Simulation summary

## 2H-tantalum disulphide, -1.2% uniaxial strain parallel to [1-100]
r2SCAN+D3(BJ) results
density of states within about 0.2 eV of the Fermi level: 0.747 states/eV per atom
energy relative to the unstrained cell: 1.601 meV/atom
uniaxial stress, positive in tension: -2.287 GPa

## CaAg2 in P6/mmm, #191
HSE03 results
volume: 24.5 Å³/atom
lab value: CaAg2 (Imma): volume 23.05 Å³/atom (diffraction)

## MnI2 in C2/m
r2SCAN+D3(BJ) results
density: 5.096 g/cm³
mean distance to the nearest neighbour: 2.895 Å
lattice constant a: 7.147 Å
lattice constant b: 4.116 Å
lattice constant c: 6.841 Å
β of the conventional cell: 90.14 °
lab value: MnI2 (P-3m1): density 5 g/cm³

## MgScAlTe4 in I-4, +1% uniaxial strain along [110], other dimensions held
HSE06 results
mean electron effective mass: 0.51 m_e

## NaHg2GaS4 in I-42m, #121
PBEsol results
formation energy: -0.59 eV/atom

## BaSrPb in P4/nmm
r2SCAN results
density: 5.475 g/cm³
mean distance to the nearest neighbour: 3.438 Å
lattice constant a: 5.495 Å
lattice constant c: 8.682 Å
mean distance from the Sr site to its 4 nearest neighbours: 3.422 Å

## SnPtSSe3 in Pm, #6
LAK results
remark: doubtful: it includes the strain energy of another functional's geometry
formation energy: -0.39 eV/atom

## CsCrSe2 in R-3m
PBEsol+SOC results
net magnetic moment: 0.75 μB/atom

## SrAuGe2 in Cmcm, #63, biaxially strained by +1% in the (001) plane
MACE-MPA-0 (machine-learned potential) results
volume: 24.0 Å³/atom

## Ti3Nb2Cr2 in C2/m, #12, cell parameters taken from Ti3Nb2Mo2
r2SCAN-L results
calculated band gap: 0.00 eV

## AgAuGa2Se4 in Aem2, #39
PET-MAD-S 1.6 (machine-learned potential) results
highest zone-centre vibration of the computed cell: 264.2 cm⁻¹
energy relative to the I-4 order: 40.96 meV/atom

## Mn2Pd3Ni in C2/m, #12
PBEsol results
density: 9.874 g/cm³
mean distance to the nearest neighbour: 2.619 Å
lattice constant a: 8.256 Å
lattice constant b: 3.883 Å
lattice constant c: 5.291 Å
β of the conventional cell: 104.7 °

## N in Immm, at 6 GPa
LDA results
remark: doubtful: it relaxed to a cell whose proportions differ from the given one's by over 8%
volume: 11.9 Å³/atom

## La2SnBr2 in R-3m, +2% biaxial strain in the (0001) plane, other dimensions held
rVV10 results
energy relative to the unstrained cell: 6.777 meV/atom
mean in-plane stress, positive in tension: 1.445 GPa

## MgPb3Se2Te2 in Cmmm
revTPSS results
volume: 29.7 Å³/atom

## Sc2Ni6B in Fm-3m, #225
PBEsol results
formation energy: -0.53 eV/atom

## LaRu3Ni2 in P6/mmm
r2SCAN results
density of states within about 0.2 eV of the Fermi level: 1.098 states/eV per atom
shear modulus (Hill average): 49.96 GPa
Young's modulus (Hill average): 137.7 GPa
elastic constant C11: 245.8 GPa
elastic constant C12: 188.4 GPa
elastic constant C13: 133.3 GPa

## Ta3Nb2WC6 in P3m1, #156
PET-OMat-S (machine-learned potential) results
bulk modulus: 317 GPa

## V2MoO6 in P-31m
BLYP+SOC results
density of states within about 0.2 eV of the Fermi level: 0.426 states/eV per atom
largest spin moment on one atom: 1.352 μB
largest orbital moment on one atom, in size: 0.059 μB

## Y2ZnIn in Amm2, #38
PBEsol results
density of states within about 0.2 eV of the Fermi level: 1.001 states/eV per atom
mean Fermi velocity: 2.729 10⁵ m/s
energy relative to the P4/mmm structure: 60.40 meV/atom

## V2Ru3Ir3 in R-3m, #166, shear strain of +1.8% between the [0001] and [11-20] directions
HSE12s results
calculated band gap: 0.00 eV

## tungsten(IV) sulfide in P-6m2, #187, 4.5 GPa
HSEsol results
calculated smallest direct gap: 2.541 eV
hole mass (harmonic mean over directions): 0.714 m_e
lab value: WS2 (P63/mmc) at ambient pressure: smallest direct gap 1.98 eV (300 K, A exciton transition energy, exciton binding not added); WS2 (single layer, P63/mmc): hole mass 0.4 m_e (monolayer, film, 110 K, ARPES)

## Y2Sc2BiTe3 in Cmmm, #65
BEEF-vdW results
volume: 28.6 Å³/atom

## cadmium carbodiimide in P21/c, #14, cell parameters taken from HgCN2
LDA results
calculated band gap: 2.45 eV